N substituting for C (site 4 of 4) in Ta7NbC4 (P3m1) (1 in 16) was studied in r²SCAN+SOC (remark: doubtful), where its substitution energy equals -0.7 eV.
The (11$\bar{2}$0) surface of AgBiSn (R$\bar{3}$m) (9.0 Å film) was studied in N12, where its work function equals 4.0 eV.
Within r2SCAN, neutral Kr at an interstitial site in IrO$_6$RuSr (P312) (27-atom cell) (remark: doubtful) is found to have a net spin moment of the cell of 3 μB and a largest spin moment on one atom of 1.405 μB.
Within r2SCAN, Au$_2$BaBi$_4$ (P4$_2$/mnm) is found to have a lattice constant a of 9.521 Å and a lattice constant c of 4.639 Å.
Within HSE06, half-Heusler LuPtSb (F-43m) is found to have a calculated smallest direct gap of 0.612 eV.
Within B3LYP, NaVF4 (P21/c) (remark: doubtful) is found to have a calculated widest gap near the Fermi level of 3.248 eV.
The (001) surface of AlMnSi (P4/nmm) (11.4 Å film) was studied in PBEsol, where its surface energy equals 1.8 J/m2.
Al$_2$CoRu$_2$ (I4/mmm) was studied in HISS, where its density of states within about 0.2 eV of the Fermi level equals 0.260 states/eV per atom, its spin polarisation near the Fermi level equals 13.26 % and its largest spin moment on one atom equals 2.448 μB.
Within r²SCAN+D3(BJ)-ATM+SOC, the (10$\bar{1}$0) surface of Al$_3$Ge$_2$La$_3$Rh (P$\bar{6}$2m) (6.2 Å film) (remark: doubtful: it includes the strain energy of another functional's geometry) is found to have a surface energy of 1.2 J/m2.
An Ag-for-Rh substitution in CMgNiRh$_2$ (P4/mmm) (1 in 12) was studied in r2SCAN, where its substitution energy equals 2.0 eV.
Within r²SCAN+D3(BJ)-ATM, Ge$_2$NaO$_6$Sc pyroxene is found to have a volume of 12 Å³/atom. Experimentally, it has a volume of 12.38 Å³/atom (293 K, diffraction).
The (100) surface of Cd4HgSeTe4 (Imm2) (6.8 Å film) was studied in PBEsol, where its surface energy equals 0.3 J/m2.